Simulation summary

Compound, Space group, System, experimental value, Method, Remark, Result
rosiaite-type nickel antimonate, -, under 6 GPa, "NiSb2O6 (P42/mnm) at ambient pressure: ordered moment = 1.6 μB (for Ni, 1.5 K, neutron powder diffraction)", optB88-vdW, -, max. atomic spin moment m_s 1.618 Bohr magnetons
rhombohedral Bi2RuKO6, No. 146, "(0001) in-plane biaxial strain of -3.6%, no out-of-plane cell relaxation", -, DFT-HSE06, -, max. atomic spin moment m_s 1.943 Bohr magnetons
rhombohedral NiGeO3, No. 155, -, -, DFT-HSE06, -, max. atomic spin moment m_s 1.730 Bohr magnetons
tetragonal Ga8RuU2, No. 123, uniaxial strain ∥ [001]: +1.6%, -, DFT-HSE06, not the ground state; doubtful, max. atomic spin moment m_s 2.367 Bohr magnetons; strain-induced change in total energy 2.190 meV/atom; applied uniaxial stress (σ > 0 for tension) 2.365 GPa
Sr3NiSb2O9, P-3m1, -, -, DFT-HSE06, -, max. atomic spin moment m_s 1.744 Bohr magnetons
GdYO4, Cm, on the lattice of LuYO4, -, PBEsol+SOC, -, max. atomic spin moment m_s 6.730 Bohr magnetons; maximum absolute site-resolved orbital moment m_orb 0.014 Bohr magnetons
orthorhombic MnMg2PN4, No. 42, -, -, DFT-PBEsol, -, max. atomic spin moment m_s 3.131 Bohr magnetons
Cs2CrClBr5, I4mm, +1.2% biaxial strain in the (001) plane, -, DFT-HSE06, -, max. atomic spin moment m_s 3.029 Bohr magnetons